{"compound": "CsCl-type CsBr", "space_group": "Pm-3m", "method": "r2SCAN", "unit-cell edge length a [angstrom]": 4.330, "expt.": "a = 4.29 Å (cubic CsCl type, quoted experimental value)"}